DFT results

compound; space group; system; lab value; method; result
magnesium tungstate; Cmcm; -; -; SCAN; reciprocal of the direction-averaged inverse hole effective mass 1.407 m₀
Zr3Mo; Cmmm; -; -; PET-OMAD-S (machine-learned potential); mean atomic volume 19.9 Å^3/atom
BaAg2SnS4; I222; ε_[010] = -1.2%, uniaxial; -; MACE-MPA-0 (machine-learned potential); "strain-induced change in total energy 0.334 meV per atom; uniaxial normal stress (compression negative) -0.343 GPa"
Cu2HfP2; P-3m1; at 4 GPa; -; HSE12s; N(E) within ~0.2 eV of EF 0.075 states/eV per atom
In3AlP3Sb; R3m; shear strain of +1.12% between the [0001] and [11-20] directions; -; PET-OMat-S (machine-learned potential); "strain-induced change in total energy 0.270 meV per atom; τ 0.283 GPa"
NiAg7; Fm-3m; -; -; OFR2; mean atomic volume 16.0 Å^3/atom
L10 VRh; -; -; volume 13.58 Å³/atom (diffraction); HSE06; mean atomic volume 13.2 Å^3/atom
Mg3InAlS6; R3m; -; -; evGW0@r2SCAN; calculated electronic band gap 2.04 eV